First-principles data

BEEF-vdW predicts that CoRhPt4Al6 (I4/mmm) has a formation energy of -0.87 eV atom⁻¹.

r2SCAN meta-GGA gives La2Cs2SSe3 (#156) (under biaxial strain of +1.5% in the (0001) plane) an a-axis lattice constant of 4.509 angstrom, a lattice parameter c of 16.43 angstrom, a density of 4.665 g/cm³, an avg. NN distance rNN of 3.176 angstrom, a shortest center-to-vertex distance in the La coordination polyhedron of 2.968 angstrom and a longest La–neighbour distance in the first coordination sphere of 3.058 angstrom.

r2SCAN meta-GGA gives rubidium hexafluoroiridate(V) (#166) (fixed KIrF6 cell) a magnetization M of 0.25 μ_B/atom.

rVV10 gives TiZrHfSeS5 (#8) a harmonic average of the effective mass of holes over crystal directions of 0.298 mₑ and a maximum zone-centre phonon frequency ω_max of the modelled cell of 329.8 cm-1.

r2SCAN meta-GGA predicts that SnCaS2 (#123) has a mean atomic volume of 23.9 Å³/atom.

DFT-LDA predicts that ScBa2O4 (#139) has a mean atomic volume of 15.6 Å³/atom.

HSE06 hybrid DFT gives Ge4SSeTe2 (R3m) a computed minimum direct band gap of 1.030 eV.

r2SCAN meta-GGA gives Pt2CdZnMg2O8 (#44) a computed band gap of 1.39 eV.

PET-MAD-S 1.6 (machine-learned potential) gives TiYP2 (#166) (remark: without LO-TO splitting) a highest Γ-point phonon frequency of 332 cm-1.

GLLB-SC gives germanium ditelluride (#43) (under biaxial strain of +3% in the (001) plane) a computed minimum direct band gap of 1.508 eV.

DFT-LDA gives Hf4Si2AsPTe4 (#121) (remark: doubtful: it includes the strain energy of another functional's geometry) a formation energy of -0.82 eV atom⁻¹.

PBEsol+U predicts that AlNbO4 (F-43m) has a total (electronic + ionic) dielectric constant of 3.9. In the lab, AlNbO4 (C2/m) shows a static permittivity of 12 (ceramic, microwave frequency).

r2SCAN+rVV10 gives ilmenite NiTiO3 (R-3) (+4.5% uniaxial strain along [1-100], other dimensions held) (remark: not the ground state) a magnetization M of 0.40 μ_B/atom. As measured, unstrained NiTiO3 (R-3) has a saturation moment per atom of 0.446 μB (in a saturating field, 1.5 K, pulsed-field magnetisation).

r2SCAN+rVV10 predicts that RuTiSi (#62) has a density of states within about 0.4 eV of the Fermi energy of 0.444 states/eV per atom.

MACE-MPA-0 (machine-learned potential) predicts that CsRbI2O6 (#6) has a mean atomic volume of 21.1 Å³/atom.

rVV10 gives Sc3VO4Br4 (Fmm2) (at 1.5 GPa) a mean atomic volume of 19.2 Å³/atom.